Simulation summary

At the TPSS level, Rb2AsCl5 in #107 shows an atomic volume of 34.2 Å³/atom.
At the DFT-LDA level, Ca2ThS4 in #65 (uniaxial strain ε = -3% along [001]) shows an atomic volume of 25.3 Å³/atom.
At the r2SCAN meta-GGA level, Cs2LiAlCl6 in #225 (under an applied pressure of 1.5 GPa) shows an atomic volume of 24.4 Å³/atom.
According to r2SCAN meta-GGA, Cd2HgZnSe4 in #25 has an atomic volume of 27.3 Å³/atom.
According to HSE06 hybrid DFT, Zr3Ti3Sn2P in P-62m has an atomic volume of 19.1 Å³/atom.
At the AM05 level, LaPd2Al in P63/mmc shows an atomic volume of 20.1 Å³/atom.
According to BEEF-vdW, 1T-HfS2 in P-3m1 (-3% uniaxial strain along [11-20]) has an atomic volume of 23.7 Å³/atom.
According to HSE06 hybrid DFT, antiperovskite Ca3SnO (under biaxial strain of +1.5% in the (110) plane) has an atomic volume of 23.1 Å³/atom. In experiments on unstrained Ca3SnO (Pm-3m), the volume is 22.59 Å³/atom (diffraction).
According to DFT (PBEsol), Ga3Sn in #221 has an atomic volume of 20.2 Å³/atom.
According to HSE06+D3(BJ), Sb2N4SeS3 in #8 has an atomic volume of 22.8 Å³/atom.
At the DFT (PBEsol) level, Cs2Li2OIBr in I4mm shows an atomic volume of 28.0 Å³/atom.
According to PET-OMat-S (machine-learned potential), CoWMo6 in C2/m (remark: not the ground state) has an atomic volume of 15.3 Å³/atom.
At the PET-OMAD-S+D3(BJ) (machine-learned potential) level, Cs2TlCl3 in #71 shows an atomic volume of 35.6 Å³/atom.
According to PET-OMAD-S+D3(BJ) (machine-learned potential), Hf2TiSe3S3 in #1 (under an applied pressure of 3 GPa) has an atomic volume of 19.2 Å³/atom.
According to optPBE-vdW, θ-MnN in #139 (under biaxial strain of +0.8% in the (001) plane) has an atomic volume of 9.1 Å³/atom.
According to r2SCAN+D3(BJ)-ATM+SOC, Cs4H4TeSSe2 in #8 has an atomic volume of 34.0 Å³/atom.